tetragonal TiTa4W5(101) surface [P4/mmm], 9.4 Å thick film | GGA-PBEsol | specific surface energy: 3.53 J m⁻²
tetragonal Hf2TiNi(110) surface [P4/mmm], 4.4 Å thick film | r²SCAN+rVV10 | workfunction: 3.98 eV
trigonal Mg3Y3AuCu2 [P31m], Vac_Cu^×, 27-atom supercell, referenced to the pure elements | MACE-MPA-0 (machine-learned potential) | E_f: 1.09 eV
monoclinic ordered W0.5Mo0.5S0.5Se1.5 [P2/m], isolated sheet, 1L | MACE-MPA-0+D3(BJ) (machine-learned potential) | energy of cleavage: 0.49 J m⁻²
CaAlAsO [P63mc], neutral Ar interstitial, 32-atom cell, from the pure elements | HSE (remark: doubtful: it includes the strain energy of another functional's geometry) | E_f: 4.09 eV
tetragonal Ti2Pd3Ag(110) surface [P4/mmm], 8.0 Å thick film | EAM (force field) | specific surface energy: 1.42 J m⁻²
orthorhombic Ni3Al(001) surface [Pmmn], 8.6 Å thick film | EAM (force field) | specific surface energy: 2.13 J m⁻²
Ca3PtGa3Sn2 [P31m], Bi substituting for Sn, 1 in 6 | r²SCAN | density of states within about 0.4 eV of the Fermi energy: 0.288 states/eV per atom
CuSiO3 [Pmma], Fe substituting for Cu, 1 in 8 | r²SCAN+rVV10 (remark: not the ground state) | substitution energy: -0.77 eV
monoclinic ordered Mg0.5Zn0.5La2Ag [C2/m] | GGA-PBEsol | density of states within about 0.4 eV of the Fermi energy: 1.074 states/eV per atom
Ca2Ge3O8 [C2/m], (110) surface, 10.3 Å film | r²SCAN+D3(BJ)-ATM | ionization potential (IP): 6.85 eV
triclinic MgMn2P2O8F2 [P1], Vac_Mn^× (site 2 of 2), 30 atoms/cell | HSE | calculated largest gap near EF: 1.338 eV | calculated energy gap between occupied and unoccupied states: 1.338 eV | total magnetization of the cell: 9 Bohr magnetons | maximum local spin moment: 2.803 Bohr magnetons
MgLa2SiO6 [R-3], Ga substituting for Mg, 1 in 7 | GGA-PBEsol | calculated largest gap near EF: 3.877 eV | calculated energy gap between occupied and unoccupied states: 0.000 eV
rock-salt CsF [Fm-3m] | r²SCAN | volume per atom: 27.2 Å³/atom [experiment: volume 27.11 Å³/atom (diffraction)]
monoclinic Cu2GaBSe3S [Pm] | GGA-PBEsol | volume per atom: 18.3 Å³/atom
monoclinic Au7Al5 [C2/m], Pd_Au (next to 4 Al and 9 Au), 1/21 substitution | PET-OMAD-S (machine-learned potential) | substitution energy: -0.87 eV
PtAu [P4/nmm], neutral Pt vacancy, 36-atom cell | GGA-PBEsol | density of states within about 0.4 eV of the Fermi energy: 0.852 states/eV per atom
monoclinic Ba2In3Bi2(100) surface [C2/m], 17.3 Å thick film | GGA-PBEsol | density of states within about 0.2 eV of the Fermi energy: 0.515 states/eV per atom
NiO2 [R-3m], sheet, 4 layers | r²SCAN+D3(BJ) (remark: doubtful: two programs disagree under rVV10) | harmonic average of the effective mass of holes over crystal directions: 2.871 m₀
hexagonal Y3NiIn2Ga3(10-10) surface [P-62m], 6.1 Å thick film | r²SCAN | workfunction: 3.55 eV
AgCu [R-3m], Ni substituting for Cu (site 2 of 3), 20% Ni | r²SCAN | cell parameter a: 2.758 angstrom | average nearest-neighbor distance at the 12-coordinate dopant site: 2.612 angstrom | relative change in mean atomic volume: -0.884 %
trigonal ScHf2N3(10-10) surface [P-3m1], 11.0 Å thick film | r²SCAN+SOC (remark: doubtful: it includes the strain energy of another functional's geometry) | specific surface energy: 3.06 J m⁻²
rhombohedral Gd3YO6 [R-3], N_O (site 2 of 2), 4.17% N doping | HSE | calculated energy gap between occupied and unoccupied states: 2.418 eV | total magnetization of the cell: 85 Bohr magnetons | maximum local spin moment: 6.949 Bohr magnetons
trigonal In2Al2N3P(11-20) surface [P3m1], 6.8 Å thick film | r²SCAN+SOC (remark: doubtful: it includes the strain energy of another functional's geometry) | specific surface energy: 0.49 J m⁻²
MnAu14Ge [Amm2], neutral Au vacancy (site 7 of 7), 32-atom cell, from the pure elements | HSE (remark: doubtful: it includes the strain energy of another functional's geometry) | E_f: 0.50 eV
orthorhombic Mg2CdS2Se(010) surface [Cmc21], 10.7 Å thick film | HISS | calculated minimum vertical band gap: 3.813 eV
monoclinic Ti4Al [C2/c], Sn_Al, 1/6 substitution | HISS (remark: doubtful: the average over energy may be far from the value at the Fermi level itself, and can even change the other way) | density of states within about 0.4 eV of the Fermi energy: 0.679 states/eV per atom
tetragonal Ba2MgAg7 [P-4m2], Au_Mg, 1/4 substitution | GGA-PBEsol | substitution energy: 0.01 eV
monoclinic Sc5SiSe2S3 [C2/m] | vdW-DF2 | density of states within about 0.4 eV of the Fermi energy: 0.255 states/eV per atom
hexagonal GeSb4Te7 [P-3m1] | HSE | calculated largest gap near EF: 0.470 eV | calculated energy gap between occupied and unoccupied states: 0.470 eV [experiment: GeSb4Te7 (amorphous): optical gap 0.5 eV (film, optical transmission)]
ScTe [P63/mmc], W substituting for Sc, 6.25% W | r²SCAN (remark: doubtful: the result may have an error that comes from the set-up or the analysis) | average nearest-neighbor distance at the 6-coordinate dopant site: 2.902 angstrom
monoclinic Pt7PdGe3Si5 [Pm] | r²SCAN | cell parameter a: 8.297 angstrom | cell length b: 3.617 angstrom | lattice parameter c: 8.312 angstrom